Calculated properties

compound & symmetry & case & method & remark & result & measured \\
\hline
HfTiN & P3m1, trigonal & C-on-N substitution, 1 in 9 & AM05 & - & average DOS within approximately ±0.4 eV of the Fermi level 0.783 states/eV per atom & - \\
ordered Zr$_{0.75}$Ti$_{0.25}$Se$_{2}$ & R$\bar{3}$m, rhombohedral & nanosheet, 2 layers & rev-vdW-DF2 & - & E$_{vac}$ − E$_{CBM}$ 5.56 eV & - \\
Fe$_{2}$PtPdNi$_{2}$ (101) & P4/mmm, tetragonal & 5.1 Å film & r2SCAN & - & mean NN distance 2.450 angstrom; slab thickness between the outermost nuclei 4.036 angstrom; min. internuclear distance 2.354 angstrom & - \\
CaMgGe & Pnma & - & MACE-MPA-0+D3(BJ) (machine-learned potential) & - & formation enthalpy -0.63 eV per atom & - \\
AgCu$_{6}$In & P$\bar{6}$m2, hexagonal & Pd-on-Cu substitution (site 1 of 2), 1 in 18 & HSE06 & doubtful: it includes the strain energy of another functional's geometry & substitution energy -0.77 eV & - \\
Ti$_{3}$Ir$_{2}$Pt (101) & P4/mmm, tetragonal & 11.1 Å film & rev-vdW-DF2 & - & work function Φ 4.48 eV & - \\
CoNi$_{4}$Cu$_{3}$ & P3m1, trigonal & - & HSE06 & doubtful: it includes the strain energy of another functional's geometry & formation enthalpy 0.01 eV per atom & - \\
NbCrTe$_{5}$ & P2$_{1}$/m, monoclinic & - & HISS & - & net spin moment 0.42 μ_B/atom & - \\
spinel cadmium indate & Fd$\bar{3}$m, cubic & neutral Ti interstitial, 28-atom cell & HSE06 & - & calculated HOMO-LUMO energy gap ΔE$_{HL}$ 0.000 eV & - \\
beta-indium monoselenide & - & Co-on-Se substitution, 25% Co & HSE06 & doubtful & total spin moment m$_{s}$ of the cell 0.000 μB; largest single-site spin moment (m$_{max}$) 0.000 μB & - \\
CsKMg$_{2}$As$_{2}$ & P4mm, tetragonal & - & HSE06 & - & calculated bandgap energy 1.68 eV & - \\
V$_{3}$Cr$_{4}$ & R$\bar{3}$, rhombohedral & Ta-on-vanadium substitution, 1 in 12 & r2SCAN & - & substitution energy 0.50 eV & - \\
In$_{6}$AlN$_{7}$ & R3m, rhombohedral & - & PET-OMat-S (machine-learned potential) & - & incompressibility 126 GPa & - \\
Co1 O6 Sr2 Ta1 & Fm$\bar{3}$m & - & HSE06 & - & calculated largest E$_{g}$ near the Fermi energy 3.971 eV; calculated HOMO-LUMO energy gap ΔE$_{HL}$ 3.971 eV & - \\
NaOsO$_{3}$ & Pnma, orthorhombic & - & MACE-MPA-0 (machine-learned potential) & - & incompressibility 146 GPa & bulk modulus = 152 GPa (orthorhombic perovskite, synchrotron XRD compression to 41 GPa) \\
CdHg$_{5}$Se$_{2}$Te$_{4}$ & Cm, monoclinic & neutral vacant Se site (next to 4 Hg), 36-atom cell, from the pure elements & PBEsol & - & formation energy E$_{f}$ 1.45 eV & - \\
wurtz-kesterite Ag$_{2}$ZnSiS$_{4}$ & - & - & HSEsol & - & calculated largest E$_{g}$ near the Fermi energy 2.800 eV; calculated HOMO-LUMO energy gap ΔE$_{HL}$ 2.800 eV & optical gap = 3.28 eV \\
Ba$_{2}$Ta$_{2}$O$_{7}$ & Cmcm, orthorhombic & Cs-on-Ba substitution (12-fold site), 1 in 8 & PBEsol & - & substitution energy 5.54 eV & - \\
ScRh$_{2}$Ni & P4/mmm, tetragonal & - & optB88-vdW & - & average DOS within approximately ±0.4 eV of the Fermi level 1.067 states/eV per atom & - \\
Zn$_{2}$In$_{2}$S$_{5}$ & R3m, rhombohedral & nanosheet, 2 layers & r2SCAN+SOC & doubtful & work function Φ 3.50 eV & - \\
Mg$_{3}$Zr$_{4}$ & P6$_{3}$/m, hexagonal & - & PBEsol & - & average DOS within approximately ±0.4 eV of the Fermi level 0.883 states/eV per atom; polycrystalline shear modulus in the Voigt-Reuss-Hill approximation 36.31 GPa; Young's modulus (Voigt–Reuss–Hill average) 93.24 GPa; c$_{11}$ 123.5 GPa; c$_{12}$ 51.55 GPa; c$_{13}$ 39.43 GPa & - \\
Ir$_{2}$Si & Pnma, orthorhombic & - & r2SCAN & - & cell volume per atom 13.4 Å³/atom & - \\
Ga$_{7}$P$_{6}$As & Cm, monoclinic & Sb-on-P substitution (site 1 of 6), 1 in 12 & r2SCAN+D4 & - & calculated largest E$_{g}$ near the Fermi energy 1.597 eV; calculated HOMO-LUMO energy gap ΔE$_{HL}$ 1.597 eV & - \\
Zr$_{2}$Ge & - & (100) slab, about 8 Å thick & HSEsol & - & work function Φ 3.60 eV & - \\